DFT results

## AuGaS₂ (space group Cc), (010) surface plane, 16.8 Å thin film
HSE06 results
surface energy: 0.3 J/m²

## TiMo₃, film, in (010) orientation,, ~9 Å thick ({110} of the parent cubic lattice)
mBEEF results
work function: 4.5 eV

## GeScGaTe₄ (space group I-4)
vdW-DF-cx results
volume: 34 Å³ per atom

## Mo4MnB2Si (space group Fmmm)
r2SCAN results
remark: not the ground state
density of states within about 0.4 eV of the Fermi level: 0.520 states/eV per atom
spin polarisation near the Fermi level: 18.62 %
largest spin moment on one atom: 2.656 μB

## Hf₂NbCN₂ (space group I4mm), Ti-for-Hf substitution (next to 4 C and 2 N), 1/10 substitution
optB88-vdW results
remark: doubtful: it includes the strain energy of another functional's geometry
substitution energy: 0.1 eV

## CaScAsO (space group Pmma), neutral As antisite on the Sc site, supercell of 32 atoms
PBEsol results
density of states within about 0.4 eV of the Fermi level: 0.037 states/eV per atom

## Au₅CuSn₆ (space group P-31m), (11-20) surface plane, 11.2 Å thin film
optPBE-vdW results
work function: 4.5 eV

## HgZn₃S₃Se (space group Cm)
PBEsol results
lattice constant a: 6.745 Å
lattice constant b: 3.895 Å
lattice constant c: 13.22 Å
density: 5.551 g/cm³
mean distance to the nearest neighbour: 2.365 Å
mean distance from Se to its 4 nearest neighbours: 2.558 Å

## Sc₃PtZn₃Si₂ (space group P-62m), (10-10) surface plane, 5.6 Å thin film
PBEsol results
work function: 3.6 eV

## Pb₅SSe₂Te₂ (space group Immm), (001) surface plane, 11.0 Å thin film
vdW-DF2 results
ionization potential: 4.7 eV

## Lu2Sc2Cu4O4Se3S (space group I4mm)
HSE06 results
remark: doubtful: it includes the strain energy of another functional's geometry
energy of mixing from LuScCu2O2Se2 and LuScCu2O2S2 in the P4mm structure: 3.393 meV/atom

## Pb₂ZrSnO₆ (space group R3)
PBEsol results
hole mass (harmonic mean over directions): 1.089 m_e
shear modulus (Hill average): 64.36 GPa
Young's modulus (Hill average): 165.1 GPa
highest zone-centre vibration of the computed cell: 752.5 cm⁻¹
energy of mixing from PbSnO3 and PbZrO3 in the R3c structure: -17.71 meV/atom
Poisson's ratio (Hill average): 0.283

## Ge₉Si₅ (space group Cm), neutral vacancy on the Ge sublattice (site 1 of 9), Si-rich limit, 42-atom supercell
LDA results
remark: doubtful: it includes the strain energy of another functional's geometry
defect formation energy: 2.9 eV

## AgInS2 (space group Pna21)
HSEsol results
calculated band gap: 1.6 eV
lab value: band gap 1.98 eV (300 K, polarized electroreflectance)

## ThSi2-type yttrium disilicide (space group I4₁/amd), In-for-Y substitution, 1/10 substitution
LDA results
density of states within about 0.4 eV of the Fermi level: 0.446 states/eV per atom

## Cu₈Al, film, in (100) orientation,, ~8 Å thick ({110} of the parent cubic lattice)
HSE06 results
remark: doubtful
density of states within about 0.2 eV of the Fermi level: 0.230 states/eV per atom

## NbB₄ (space group C2/m)
PBEsol results
volume: 9 Å³ per atom

## MgPt₄Pd₄ (space group I4/mmm)
PBEsol results
lattice constant a: 8.327 Å
lattice constant c: 3.841 Å
density: 15.34 g/cm³
mean distance to the nearest neighbour: 2.742 Å
mean distance from Pd to its 12 nearest neighbours: 2.755 Å

## Ba₂SrS₃ (space group Immm), (010) surface plane, 9.3 Å thin film
HSE06 results
mean distance to the nearest neighbour: 3.075 Å
distance between the film's outermost nuclei: 6.273 Å
shortest distance between two atoms: 3.000 Å

## Au₂SnBi (space group P-6m2)
r2SCAN results
calculated band gap: 0.0 eV

## Cs₃Cd₃SCl₅Br₃ (space group Cm), pair in the far arrangement
GW (G0W0 from r²SCAN) results
calculated widest gap near the Fermi level: 3.013 eV
calculated gap between filled and empty levels: 3.013 eV

## AuCuSi (space group F-43m)
vdW-DF3-opt1 results
lowest optical phonon at the zone centre (negative if imaginary): 127.4 cm⁻¹

## Cu2Te2O5Cl2 (space group P-4), S substituting for Cl, 1 in 8
r2SCAN results
remark: not the ground state
lattice constant a: 7.707 Å
lattice constant c: 6.271 Å
mean distance from the doped site to its nearest neighbour: 2.146 Å
change in volume per atom: -0.481 %

## Y₆GaAs₂Se₃ (space group C2/m)
MS-PBEl results
density of states within about 0.4 eV of the Fermi level: 0.287 states/eV per atom